First-principles data

- KSbSe2 [R-3m, no. 166]: r²SCAN+rVV10 maximum eigenvalue of the hole effective-mass tensor 13.17 mₑ, energy separation between the highest and second-highest valence bands at the VBM k-point 1.25 eV, minimum CB to CB+1 separation ΔE_min around the CBM 1.16 eV, minimum splitting between the top two valence bands near the VBM 0.90 eV, largest effective mass of either carrier type along any direction 13.17 mₑ
- CsPbBr3 [Cmcm]: r²SCAN+rVV10 maximum eigenvalue of the hole effective-mass tensor 1.13 mₑ, energy separation between the highest and second-highest valence bands at the VBM k-point 0.51 eV, minimum CB to CB+1 separation ΔE_min around the CBM 0.03 eV, minimum splitting between the top two valence bands near the VBM 0.39 eV [measured: CsPbBr3 (Pnma): hole mass 0.26 m_e (angle-resolved photoelectron spectroscopy)]